Co$_2$Mn$_3$ (space group R$\bar{3}$m, no. 166) / OFR2 / magnetic moment 0.00 μB/atom
Al$_2$Sr$_2$S$_5$ (space group C2/c, no. 15) / HSE / volume 24.2 Å³/atom
Co$_{17}$Hf$_2$ (space group R$\bar{3}$m, no. 166) / r²SCAN / volume 11.9 Å³/atom
Mg$_2$As$_2$O$_7$ (space group P2$_1$/c, no. 14) / HSE / calculated least direct gap 5.41 eV / calculated band gap with spin-orbit coupling 5.38 eV
CuSr$_2$SF$_3$ (space group P4/nmm, no. 129) / HSE / calculated least direct gap 2.98 eV / calculated band gap with spin-orbit coupling 2.97 eV
ramsdellite TiO2 (space group Pnma) / HSE / volume 11.3 Å³/atom [measured: volume 11.43 Å³/atom (diffraction)]
MnNbSi (space group P$\bar{6}$2m, no. 189) / SCAN / formation energy -0.57 eV/atom
MoCu$_2$O$_4$ (space group C2/c, no. 15) / r2SCAN+U / density 5.47 g/cm³ / energy above competing phases 41 meV/atom
ordered CdIn$_{1.25}$Ga$_{0.75}$S$_4$ (space group R$\bar{3}$m, no. 166) / r²SCAN / volume 22.1 Å³/atom
LiSiB (space group P6$_3$mc, no. 186) / HSE / calculated least direct gap 2.03 eV
LiVO3·H2O (space group P1) / r2SCAN+rVV10 / bulk modulus 65 GPa
KMnTe2 (space group I-4m2), (112) surface / r²SCAN / surface energy 0.21 J/m2
ZrGd$_3$O$_5$N (space group Cmc2$_1$, no. 36) / HSE / calculated least direct gap 4.57 eV / calculated band gap with spin-orbit coupling 4.46 eV / density 7.32 g/cm³ / energy above competing phases 123 meV/atom
VCu$_3$O$_4$ (space group P$\bar{1}$, no. 2) / r2SCAN+U / density 5.50 g/cm³ / energy above competing phases 22 meV/atom
Cr$_2$Si (space group I4/mcm, no. 140) / r²SCAN / volume 13.5 Å³/atom
Os$_8$Ti$_5$Ge$_3$ (space group Pm$\bar{3}$m, no. 221) / r²SCAN / density 14.43 g/cm³ / energy above competing phases -5 meV/atom / cohesive energy 6.78 eV/atom